DFT results

We ran HSE06 on SiSn [P4_122] and found that its calculated minimum vertical band gap is 0.520 eV. We ran HSE06 on cesium hexafluorotantalate (CsTaF6) [R-3] and found that its calculated minimum vertical band gap is 8.165 eV. We ran HSE06 on CaB2S4 [I4/m] and found that its calculated minimum vertical band gap is 3.833 eV. When C22H14N2 [P2_1/c] is calculated with r2SCAN+D3(BJ), the calculated minimum vertical band gap is 2.274 eV. We ran HSE06 on K2Zr2O5 [C2/m] and found that its calculated minimum vertical band gap is 5.272 eV and its median of the optical transition energies is 10.02 eV. We ran LDA on C16H10ZnN4O2 [P-1] and found that its calculated minimum vertical band gap is 2.502 eV. We ran PBEsol on CuInSnS4 [Imma] and found that its calculated minimum vertical band gap is 0.617 eV. When CuInSnS4 (I-4) is measured, the band gap is 1.4 eV (nanostructure, UV-vis absorption). When ZrAu3NaSe2S2 [Cmm2] is calculated with r2SCAN+SOC, the calculated minimum vertical band gap is 0.388 eV. We ran HSE06+D3 on ScSiSe3 [R-3] and found that its calculated minimum vertical band gap is 2.205 eV. We ran PBEsol on NiPt2Ti3Si3 [P3m1] (+2% uniaxial strain along [11-20]) and found that its calculated minimum vertical band gap is 1.241 eV. When ZrTlAg3S4 [P-43m] (-1% biaxial strain in the (001) plane) is calculated with HSE06, the calculated minimum vertical band gap is 3.453 eV, the harmonic average of the effective mass of holes over crystal directions is 0.800 m_0, the E_strain is 1.163 meV/atom and the average in-plane stress (σxx + σyy)/2 (tensile > 0) is -0.624 GPa. When C4H8N10S8 [P-1] is calculated with vdW-DF2, the calculated minimum vertical band gap is 1.135 eV.